Calculated properties

formula & symmetry & system & method & result & observed \\
\hline
Au$_{5}$Sb & No. 155 & ε$_{biax}$ = -0.8% in the (0001) plane & PBEsol & length of lattice vector a 5.143 Å; volumetric mass density 16.97 g cm⁻³; avg. NN distance r$_{NN}$ 2.896 Å; shortest Sb–neighbor distance in the first coordination shell 2.934 Å; distance from antimony to the furthest atom in its first coordination sphere 2.970 Å & - \\
cubic perovskite lanthanum aluminum oxide & - & ε$_{biax}$ = -1.2% in the (111) plane & PBEsol & length of lattice vector a 3.749 Å; volumetric mass density 6.744 g cm⁻³; avg. NN distance r$_{NN}$ 2.026 Å; shortest O–neighbor distance in the first coordination shell 1.874 Å; distance from oxygen to the furthest atom in its first coordination sphere 1.874 Å; (111) out-of-plane strain 0.602 % & unstrained LaAlO3 (ideal cubic perovskite, Pm-3m): a = 3.818 Å; unstrained LaAlO3 (pseudocubic perovskite, R-3c): density 6.51 g/cm³ (single crystal, 298 K) \\
Ba2LaAg3O6 & P4/mmm & +1.5% biaxial strain in the (110) plane & PBEsol & length of lattice vector a 4.099 Å; c-axis lattice parameter 12.53 Å; volumetric mass density 6.573 g cm⁻³; avg. NN distance r$_{NN}$ 2.230 Å; shortest Ba–neighbor distance in the first coordination shell 2.903 Å; distance from barium to the furthest atom in its first coordination sphere 3.022 Å & - \\
BaNiSe2 & R-3m & - & PBEsol & length of lattice vector a 4.088 Å; c-axis lattice parameter 19.48 Å; volumetric mass density 6.255 g cm⁻³; avg. NN distance r$_{NN}$ 2.757 Å; shortest Ni–neighbor distance in the first coordination shell 2.622 Å; distance from nickel to the furthest atom in its first coordination sphere 2.622 Å & - \\
NaLi2VO4 & Pmn21 & - & PBE+U & length of lattice vector a 7.000 Å; lattice parameter b 5.415 Å; c-axis lattice parameter 5.145 Å & - \\
beta-germanium(IV) nitride & No. 176 & relaxed from P63/m & PBE & length of lattice vector a 8.127 Å; c-axis lattice parameter 3.113 Å; volumetric mass density 5.108 g cm⁻³; avg. NN distance r$_{NN}$ 1.853 Å; shortest interatomic distance involving Ge 1.852 Å & a = 8.038, c = 3.074 Å (powder); Ge3N4 (rhombohedral, R-3): density 5.25 g/cm³ (pycnometry) \\
orthorhombic magnesium silicon nitride & No. 33 & +1.2% [010] uniaxial strain & PBEsol & length of lattice vector a 5.250 Å; lattice parameter b 6.549 Å; c-axis lattice parameter 4.978 Å; volumetric mass density 3.121 g cm⁻³; avg. NN distance r$_{NN}$ 1.829 Å; shortest N–neighbor distance in the first coordination shell 1.740 Å & MgSiN2 (Pna21): a = 5.272, b = 6.473, c = 4.986 Å (300 K, time-of-flight neutron powder diffraction, on the paper's own axes); unstrained MgSiN2 (Pna21): density 3140 kg/m³, or 3.14 g/cm³ (ceramic, 300 K) \\
In2Al2BAs5 & Cm & -1% biaxial strain in the (001) plane & PBEsol & length of lattice vector a 20.64 Å; lattice parameter b 3.926 Å; c-axis lattice parameter 5.743 Å; volumetric mass density 4.959 g cm⁻³; avg. NN distance r$_{NN}$ 2.338 Å; shortest As–neighbor distance in the first coordination shell 2.075 Å & - \\